{"compound": "HfMoN2", "space_group": "P4/mmm", "method": "PET-OMAD-S (machine-learned potential)", "incompressibility [GPa]": 321}
{"compound": "MoReTe4", "space_group": "P-6m2", "method": "rev-vdW-DF2", "lattice constant a [Å]": 3.621, "cell parameter along the c axis [Å]": 13.85, "theoretical density [g/cm3]": 8.370, "average nearest-neighbor distance [Å]": 2.719}
{"compound": "LiTi2O4 spinel", "system": "ε_biax = +3% in the (001) plane", "method": "DFT-PBE", "cell volume per atom [Å³/atom]": 11.1, "expt.": "unstrained LiTi2O4 (Fd-3m): volume 10.55 Å³/atom (diffraction)"}
{"compound": "ZnAl2O4", "space_group": "Pnma", "method": "MACE-MPA-0 (machine-learned potential)", "cell volume per atom [Å³/atom]": 9.6, "expt.": "ZnAl2O4 (Fd-3m): volume 9.44 Å³/atom (diffraction)"}
{"compound": "Ba3HfTi2O9", "space_group": "P4/mmm", "method": "optB88-vdW", "average electron effective mass [m₀]": 0.67}
{"compound": "MgTm2Fe2", "space_group": "P4/mbm", "method": "DFT-PBE", "formation enthalpy [eV atom⁻¹]": -0.03}
{"compound": "ordered YSc1.5Al0.5N3", "space_group": "C2/m", "system": "under 15 GPa pressure", "method": "DFT-PBE", "longest center-to-vertex distance in the N coordination polyhedron [Å]": 2.356, "relative change in volume ΔV/V0 [%]": -6.843}
{"compound": "Pt3Cu", "space_group": "Pmmm", "system": "at 10 GPa", "method": "DFT-PBE", "cell volume per atom [Å³/atom]": 14.3}